Formula  Symmetry  Method  Volume per atom [Å³ per atom]  experiment
Sn4TeS3  Pm-3m  DFT-r2SCAN  27  -
monoclinic KO3Cl  -  DFT-PBEsol  17  volume = 17.05 Å³/atom (diffraction)
HfZrO4  Pmmm  SevenNet-0 (machine-learned potential)  13  -
Ag2Al2Se3S  C2  DFT-PBEsol  23  -